Simulation summary

MnPd5P (P4/mmm) by r2SCAN meta-GGA → density ρ 9.83 g/cm³, energy relative to competing phases -42 meV/atom, atomization energy per atom 4.40 eV per atom, density of states at the Fermi energy 0.25 per eV per atom
LiCrF3 (Cmmm) by r2SCAN meta-GGA → density ρ 4.08 g/cm³, energy relative to competing phases 553 meV/atom, atomization energy per atom 3.93 eV per atom
SbCCl₉ (R3) by r²SCAN+D4 → E_form -0.58 eV per atom
Si₂H₆Se (P4₂nm) by r²SCAN+D4 → volume 16.4 Å³ per atom [expt.: Si2H6Se (P43212): volume 14.95 Å³/atom (diffraction)]
RaSi₇P₁₀ (P1), no spin by r2SCAN meta-GGA → bulk modulus B 60 GPa
La2CrO6 (Ccce) by HSE06 hybrid DFT → calculated band gap 3.13 eV [expt.: La2CrO6 (C2/c): band gap 2.39 eV (powder, diffuse reflectance absorption edge)]
LiB2C2 (Pnnm) by r2SCAN meta-GGA → E_form -0.09 eV per atom
Os2VAl (P4/mmm) by r2SCAN meta-GGA → bulk modulus B 289 GPa
ReWV₂B₄ (Imm2) by DFT (PBE) → E_form -0.62 eV per atom
Ni₃Ca₂Si₅ (Ibam) by r2SCAN meta-GGA → volume 15.1 Å³ per atom
TiLa₂S₅ (Pba2) by r2SCAN meta-GGA → volume 22.1 Å³ per atom
Ir₄Ca₃Ge₄ (I-43m) by r2SCAN meta-GGA → calculated band gap 0.00 eV [expt.: band gap 0 eV (metallic, no gap)]
aragonite CaCO₃ (Pnma) by r²SCAN+rVV10 → volume 11.0 Å³ per atom [expt.: volume 11.35 Å³/atom (diffraction)]
RhRuTa₂Sb₂ (I-42d) by DFT (PBE) → density ρ 11.29 g/cm³, energy relative to competing phases 97 meV/atom, atomization energy per atom 5.98 eV per atom, density of states at the Fermi energy 1.15 per eV per atom
BiAgCs₂Cl₆ (P-3m1) by r²SCAN+rVV10 → total magnetic moment per atom 0.00 μB/atom
HgPt₆Rb₂ (P-3m1) by r2SCAN meta-GGA → volume 20.7 Å³ per atom
AlLiSe₂ (I-42d) by r2SCAN meta-GGA → ε∞ (r2SCAN) 4.55
Sn₂PbIF₅ (Cm) by r²SCAN+rVV10 → density ρ 6.34 g/cm³, energy relative to competing phases -3 meV/atom, atomization energy per atom 3.96 eV per atom
NbCrN₂ (P-6m2), no spin by DFT (PBE) → modulus of rigidity 180 GPa, elastic modulus (E) 453 GPa
CsMgNpS3 (Cmcm) by r2SCAN meta-GGA → bulk modulus B 25 GPa
Ba₂PBr (R-3m), gap: G0W0, wavelength: 450, thickness: 500 by an independent-particle absorption spectrum (r²SCAN+rVV10, shifted to G0W0's gap) → calculated energy of the absorption threshold above the fundamental gap 0.01 eV, refractive index n (λ = 450 nm) 2.61, Δn at 450 nm 0.005
SnY₂Se₅ (C2/c) by r²SCAN+rVV10 → E_form -1.44 eV per atom
alpha-Ga₂O₃ (R-3c) by r2SCAN meta-GGA → density ρ 6.46 g/cm³, atomization energy per atom 4.91 eV per atom [expt.: density 6.44 g/cm³ (alpha); Ga2O3 (C2/m): cohesive energy 4.94 eV per atom (heats of formation)]
Ti4WMoAl2 (P4/mmm) by r2SCAN meta-GGA → E_form -0.31 eV per atom
CoSr₂B₂O₇ (P-42₁m) by r2SCAN meta-GGA → density ρ 4.32 g/cm³, energy relative to competing phases 98 meV/atom, atomization energy per atom 5.85 eV per atom
CrCl₃ (C2/m) by r²SCAN+U → density ρ 2.78 g/cm³, energy relative to competing phases -287 meV/atom [expt.: CrCl3 (hexagonal): density 2.87 g/cm³ (298 K)]
SnRu₂Pa₂ (I4₁/amd) by r2SCAN meta-GGA → total magnetic moment per atom 0.00 μB/atom
Mn₇O₄F₆ (I-4m2) by r²SCAN+U (remark: the magnetic order is undecided) → max. atomic moment 4.29 μB, Js 0.00 T, magnetic energy difference ΔE = E_other − EFM (lowest-energy other order) -95 meV per magnetic atom
ReGdCaO₆ (C222) by r2SCAN meta-GGA → calculated direct gap Eg^dir 1.37 eV
SrSi₂ (P-3m1), no spin by r2SCAN meta-GGA → E_form -0.42 eV per atom [expt.: SrSi2 (I41/amd): formation enthalpy -120.9 kJ/mol (298 K, Knudsen effusion mass spectrometry and weight loss)]
ErAlO3 (Pnma) by DFT (PBE) → volume 10.3 Å³ per atom
La₃B₂N₄ (Immm) by DFT (PBE) → modulus of rigidity 73.8 GPa, elastic modulus (E) 187 GPa